Calculated properties

[GGA-PBE] Si₂CGe (R3m, no. 160): volume = 15.4 Å³ per atom
[PBE+D3(BJ)] LuF₃ (P-3m1, no. 164): volume = 14.2 Å³ per atom
[PET-MAD-S 1.6 (machine-learned potential)] CdS (P63mc): volume = 25.4 Å³ per atom [experimental value: CdS (F-43m): volume = 24.81 Å³/atom (diffraction)]
[GGA-PBEsol] Zn₂Cd₂S₂SeTe (Pm, no. 6): volume = 24.8 Å³ per atom
[r²SCAN] CaCO₃ (Pnma, no. 62): volume = 12.5 Å³ per atom [experimental value: volume = 11.36 Å³/atom (diffraction)]
[GGA-PBEsol] GeSnSSe (R3m): volume = 22.8 Å³ per atom
[r²SCAN] hcp Ir (P6₃/mmc, no. 194): volume = 14.4 Å³ per atom [experimental value: Ir (Fm-3m): volume = 14.15 Å³/atom (diffraction)]
[GGA-PBE] Na₄MgTe₂Cl₂ (I4/mmm, no. 139): volume = 26.3 Å³ per atom
[GGA-PBEsol] Ni₃S₂ (R32, no. 155): volume = 12.8 Å³ per atom [experimental value: volume = 13.60 Å³/atom (diffraction)]
[SevenNet-l3i5 (machine-learned potential)] geikielite (MgTiO₃): volume = 10.5 Å³ per atom [experimental value: volume = 10.25 Å³/atom (diffraction)]
[r2SCAN+D3(BJ)] Tl₃Al₂GaSe₅Te (Cm, no. 8): volume = 28.7 Å³ per atom
[GGA-PBE] FeMoAs₂ (Pmn2₁, no. 31): volume = 15.4 Å³ per atom
[GGA-PBEsol] NbWTi2O8 (Immm): volume = 10.9 Å³ per atom
[GGA-PBEsol] PbZnO₂ (P2₁/m, no. 11): volume = 16.5 Å³ per atom
[DFT-LDA] MnP-type NiGe: volume = 12.8 Å³ per atom [experimental value: volume = 13.40 Å³/atom (diffraction)]
[Stillinger-Weber (force field)] CdHg3SeTe3 (Cm): volume = 32.2 Å³ per atom
[GGA-PBEsol] HfTiGe₂Si₂ (F222, no. 22): volume = 15.7 Å³ per atom
[DFT-LDA] Ca6Ag6SbAsP4 (P-6): volume = 19.5 Å³ per atom
[GGA-PBEsol] Ta3N5 (Cmcm): volume = 12.7 Å³ per atom [experimental value: volume = 12.82 Å³/atom (diffraction)]
[GGA-PBEsol] NiAs (Cmc2₁, no. 36): volume = 13.9 Å³ per atom [experimental value: volume = 14.27 Å³/atom (diffraction)]
[PET-OMat-S (machine-learned potential)] α-Bi₂Pd (C2/m, no. 12): volume = 26.2 Å³ per atom [experimental value: volume = 24.95 Å³/atom (diffraction)]
[PET-OMat-S (machine-learned potential)] GaCl₂ (Pnna, no. 52): volume = 31.7 Å³ per atom [experimental value: volume = 27.92 Å³/atom (diffraction)]
[GGA-PBE] scheelite-type HfGeO₄: volume = 10.5 Å³ per atom [experimental value: volume = 10.34 Å³/atom (diffraction)]
[r²SCAN] antifluorite Na2S (Fm-3m): volume = 23.1 Å³ per atom [experimental value: volume = 23.39 Å³/atom (diffraction)]
[MACE-MPA-0 (machine-learned potential)] ordered Sn₁.₅Ge₁.₅P₄ (P-6, no. 174): volume = 27.6 Å³ per atom
[MACE-MPA-0 (machine-learned potential)] YTaSi₂ (Pmc2₁, no. 26): volume = 18.0 Å³ per atom
[GGA-PBEsol] BaSrHf₂O₆ (P4/mmm, no. 123): volume = 14.2 Å³ per atom
[GGA-PBE] AgAlTe2 (Fdd2): volume = 31.4 Å³ per atom [experimental value: AgAlTe2 (I-42d): volume = 29.31 Å³/atom (diffraction)]
[MACE-MPA-0+D3(BJ) (machine-learned potential)] B2 CsBr: volume = 39.9 Å³ per atom
[vdW-DF-cx] SnO (Pbcm, no. 57): volume = 17.8 Å³ per atom [experimental value: SnO (P4/nmm): volume = 17.46 Å³/atom (diffraction)]
[GGA-PBEsol] HfSnO4 (Cmmm): volume = 12.3 Å³ per atom
[GGA-PBE] Sc₄Fe₃CoRh₄ (P2/m, no. 10): volume = 15.4 Å³ per atom